Simulation summary

HSE06 gives Hf₂Zr₇ (space group P6̄2m, #189) a calculated VBM–CBM gap of 0.00 eV.

r²SCAN+D3(BJ) gives neutral antisite scandium on the hafnium sublattice in ScHf₃N₂ (space group P3̄m1, #164) (supercell size: 36 atoms) an average DOS within approximately ±0.4 eV of the Fermi level of 0.648 states/eV per atom.

r²SCAN predicts that a neutral B vacancy in LaZrNi8B2 (space group P6/mmm) (36-atom cell) has an average outward displacement of the defect's nearest neighbors of -0.023 Å and a largest displacement of a host atom of 0.098 Å.

PET-OMat-S (machine-learned potential) gives Ti6RuFe (space group I4/mmm) a V/N of 15.5 Å³/atom.

PBEsol gives Fe substituting for Mn in MgMnRh2 (space group P4/mmm) (1 in 8) a unit-cell parameter a of 4.278 Å, a cell parameter along the c axis of 2.989 Å, an average distance from the dopant site to its 8 nearest neighbors of 2.597 Å and a volumetric strain based on volume per atom of -0.220 %.

PBEsol gives the (0 1 0) facet of ScHfGe₄ (space group Amm2, #38) (11.4 Å thick film) a vacuum work function of 4.39 eV.

HSE06 gives Hf3Cu2Al7 (space group R-3m) an average DOS within approximately ±0.4 eV of the Fermi level of 0.284 states/eV per atom.

r²SCAN gives a neutral arsenic vacancy (site 1 of 2) in In₆P₂As₃Sb (space group P2/m, #10) (supercell size: 24 atoms, reference: pure elements) a defect formation enthalpy ΔHf of 0.71 eV.

HSE06 gives the (11-20) surface of SrAu6Ge (space group R-3m) (17.1 Å film) an average DOS within approximately ±0.2 eV of the Fermi level of 0.241 states/eV per atom.

PBEsol predicts that the (11-20) surface of Ta2WN3 (space group P-6m2) (4.4 Å film) has a vacuum work function of 4.21 eV.

LDA predicts that Si substituting for Sb (next to 4 Se and 2 Te) in Bi4Sb2Se4Te5 (space group P1) (1 in 4) has a calculated E_gap (HOMO-LUMO) of 0.000 eV.

HSE06 gives CsHBr₂ (space group I4/mcm, #140) an elastic stiffness c44 of 3.92 GPa, a Voigt-Reuss-Hill Poisson ratio ν_VRH of 0.293, an aggregate compressional wave velocity VP of 2.112 km s⁻¹, an aggregate shear-wave velocity VS of 1.142 km s⁻¹ and a ΘD (elastic) of 114.9 K.

r²SCAN gives chromium-site cadmium in Na₂ScCrSe₄ (space group P2/m, #10) (1/4 substitution) (remark: doubtful: the moment doesn't fit the electron count, so bands are partly filled on this k-mesh) a total spin magnetic moment of the cell of 8.444 μB and a largest on-site spin moment of 3.082 μB.

optB88-vdW gives a neutral germanium vacancy in MgRuIrGe (space group F4̄3m, #216) (supercell size: 32 atoms, reference: pure elements) (remark: doubtful: it includes the strain energy of another functional's geometry) a defect formation enthalpy ΔHf of 4.03 eV.

r²SCAN predicts that the (10-10) surface of RuZn2Si (space group P63/mmc) (3.4 Å film) has a surface energy per unit area of 1.69 J m⁻².

HSE06 predicts that a (11-20) film of MgYPt4Al2 (about 9 Å thick (on the ordered crystal's own axes), with Cd for the outermost Mg) has a vacuum work function of 4.43 eV.

PBEsol predicts that the (11-20) surface of CdHg2ZnS4 (space group P3m1) (10.1 Å film) has a surface energy per unit area of 0.27 J m⁻².

PBEsol predicts that the (0 0 1) facet of Y₂LuScO₆ (space group P2₁/c, #14) (8.6 Å thick film) has a calculated VBM–CBM gap of 2.99 eV.

r²SCAN gives the (11-20) surface of Al4PAsSb2 (space group P3m1) (4.1 Å film) a surface energy per unit area of 0.53 J m⁻².

PBEsol+D3 gives the (0 1 0) facet of MgHgZnTe₃ (space group Cm, #8) (8.9 Å thick film) a CBM depth below vacuum of 3.81 eV.

rVV10 predicts that a sheet of TiSTe (space group P2/m) (1 layer) has a cleaving energy of 0.45 J m⁻².

r²SCAN predicts that Cl substituting for Te in Ge7S2Se4Te (space group R3m) (1 in 4) has a unit-cell parameter a of 3.884 Å, a cell parameter along the c axis of 75.84 Å, an average distance from the dopant site to its 6 nearest neighbors of 3.139 Å and a volumetric strain based on volume per atom of 0.263 %.

HSE06 gives lanthanum-site titanium in KLaS₂ (space group R3̄m, #166) (1/7 substitution) a calculated maximum gap around the Fermi energy of 2.458 eV, a calculated E_gap (HOMO-LUMO) of 2.458 eV, a total spin magnetic moment of the cell of 1 μB and a largest on-site spin moment of 0.917 μB. Experiment gives KLaS2 (R-3m) a band gap of 3.82 eV (doped, band edge in photoluminescence excitation).

PBEsol gives a neutral La interstitial in CaLa3Te4 (space group P63/mmc) (64-atom cell, from the pure elements) (remark: doubtful) a defect formation enthalpy ΔHf of 1.89 eV.